DFT results

| Crystal | Space group | Functional | Remark | V/N [A^3/atom] | expt. |
|---|---|---|---|---|---|
| Y2Sc2BiTe3 | Cmmm | PBEsol | - | 26.9 | - |
| Hf3CP | Cmcm | PET-OMAD-S (machine-learned potential) | - | 15.6 | - |
| ZrPtPdIn | F-43m | r2SCAN | - | 17.9 | - |
| Sc2RhZn | Fm-3m | r²SCAN+rVV10 | - | 17.3 | - |
| Ti5NbMo4Co2 | I4/mmm | SevenNet-0 (machine-learned potential) | - | 15.2 | - |
| YRhZn3Cd | R3m | SOGGA | - | 16.2 | - |
| Ca2RuIrSn4 | Pm | PBEsol | - | 21.8 | - |
| Ca2H3Br | P-3m1 | PBEsol | - | 14.4 | - |
| H4MnO2Cl2 | C2/m | PET-OMat-S+D3(BJ) (machine-learned potential) | not the ground state | 12.6 | volume = 13.22 Å³/atom (diffraction) |
| CsAu2P | Cmcm | r2SCAN | - | 31.6 | - |
| Nb4Ru8Li3In | Pm-3m | optPBE-vdW | - | 14.9 | - |
| Ni2CuIn | I4/mmm | optB88-vdW | - | 13.6 | - |